Computed values

Within PBEsol, ordered Zr0.5Hf0.5O2 (P21/c) is found to have a cell length a of 5.816 Å, a b of 4.841 Å, a cell parameter along the c axis of 5.816 Å, a crystallographic density Dx of 7.333 g/cm^3, an average nearest-neighbor distance of 2.085 Å and a cell angle beta (conventional cell) of 112.6 °.
rhombohedral potassium metaniobate (R3m) was studied in r2SCAN (remark: doubtful), where its hole conductivity effective mass (directional harmonic mean) equals 1.691 m₀.
VHfN2 (Ama2) was studied in vdW-DF2, where its calculated band gap Eg equals 0.00 eV.
RuWO4 (P-6m2) was studied in vdW-DF2, where its D(E) averaged from about 0.2 eV below to about 0.2 eV above EF equals 0.625 states/eV per atom, its spin polarization ratio near the Fermi energy equals 19.30 % and its maximum site-projected spin moment equals 0.255 μB.
Within AM05, NiCoO2 (P2/m) is found to have a maximum site-projected spin moment of 2.365 μB.
Within PBEsol, WNb2Ta2C5 (R-3m) (-2% biaxial strain parallel to (0001)) is found to have a lattice strain Δd/d0 of the (0001) planes of 1.696 %.
Within MACE-MPA-0 (machine-learned potential), CuRh4Fe5 (P4/m) (remark: without LO-TO splitting) is found to have a highest Γ-point phonon frequency of 235 cm-1.
SnSi2 (Imm2) (shear strain of +1.12% between the [010] and [001] directions) was studied in PBE, where its strain energy equals 0.527 meV atom⁻¹ and its shear stress equals 0.600 GPa.
When ZrO2 (P21/c) is measured, a = 5.147, b = 5.205, c = 5.319 Å (powder XRD, on the paper's own axes). When unstrained ZrO2 (monoclinic, P21/c) is measured, the density is 5.65 g/cm³. Within PBEsol, m-zirconium oxide (+1.6% biaxial strain parallel to (010)) is found to have a cell length a of 5.210 Å, a b of 5.139 Å, a cell parameter along the c axis of 5.380 Å, a crystallographic density Dx of 5.762 g/cm^3, an average nearest-neighbor distance of 2.079 Å and a shortest Zr–neighbor distance in the first coordination shell of 2.041 Å.
As measured, PbCl2 (Pnma) has an electronic permittivity of 4.5 (square of refractive index). As measured, PbCl2 (phase not stated) has a refractive index of 2.2 (yellow light). Within PBEsol, lead dichloride (P42/mnm) is found to have an average ε∞ of 4.107, a directionally averaged long-wavelength refractive index of 2.027 and a Δn (ne − no) of 0.047.
Within PBEsol, Ti2CaBaO6 (P4/mmm) (cell parameters taken from BaSrTi2O6) is found to have an electron band mass of 0.56 m₀.
Within PBE, a sheet of MoTe2 (-1.2% biaxial strain in its plane) is found to have an average nearest-neighbor distance of 2.722 Å, an out-of-plane distance between the outermost atoms of 3.645 Å, a shortest Te–neighbor distance in the first coordination shell of 2.722 Å and a longest Te bond length in the first coordination shell of 2.722 Å.
Within PET-OMAD-S (machine-learned potential), AlIn7P3Sb5 (P3m1) is found to have a volume per atom of 30.2 Å3/atom.
Within PBEsol, In2TeS (Fmmm) is found to have a cell length a of 6.879 Å, a b of 11.35 Å, a cell parameter along the c axis of 11.50 Å, a crystallographic density Dx of 5.760 g/cm^3 and an average nearest-neighbor distance of 2.810 Å.
Sb2Se2Te (R3m) (+3% biaxial strain parallel to (0001)) was studied in PBE+D3(BJ) (remark: without LO-TO splitting), where its highest Γ-point phonon frequency equals 179 cm-1.
NiCo2Fe (P4/mmm) was studied in LDA, where its volume per atom equals 10.1 Å3/atom.
Within PBE0@PBE, Zr3GeO8 (Immm) (+1% uniaxial strain along [010]) is found to have a calculated Eg^dir of 4.595 eV.
Pb2HfTiO6 (P4/mmm) (at 4 GPa) was studied in HSE06, where its calculated band gap Eg equals 2.83 eV.
Within PBE, Ag2PtH2 (Immm) is found to have a D(E) averaged from about 0.2 eV below to about 0.2 eV above EF of 0.143 states/eV per atom.
niobium(IV) selenide (R-3m) (cell parameters taken from NbS2) was studied in PBE+D3(BJ), where its average nearest-neighbor distance equals 2.560 Å and its mean distance between the selenium site and the 3 closest atoms equals 2.560 Å.
Experimentally, unstrained AgCl (Fm-3m) has a smallest direct gap of 5.15 eV. Within B3LYP, rock-salt silver monochloride (Fm-3m) (+2.4% equibiaxial strain in (111), other strain components zero) is found to have a calculated Eg^dir of 4.699 eV.
Within PBE, a nanosheet of ZrHf2S6 (biaxial in-plane strain ε = -2%) is found to have a hole conductivity effective mass (directional harmonic mean) of 0.238 m₀.
TiGeC2 (P63mc) (+1.6% biaxial strain in the (0001) plane, other dimensions held) was studied in GW (G₀W₀@PBE), where its calculated Eg^dir equals 1.699 eV.
Zn3CaO4 (Cm) was studied in PBEsol, where its volume per atom equals 13.0 Å3/atom.